Calculated properties

low cristobalite (silicon(IV) oxide), -1% biaxial strain in the (100) plane by DFT (PBEsol) -> lowest ω_opt(Γ) (< 0 if imaginary) 44.51 1/cm, mean clamped-ion dielectric constant 2.280 [lab value: unstrained SiO2 (P43212): electronic permittivity = 2.202 (along c)]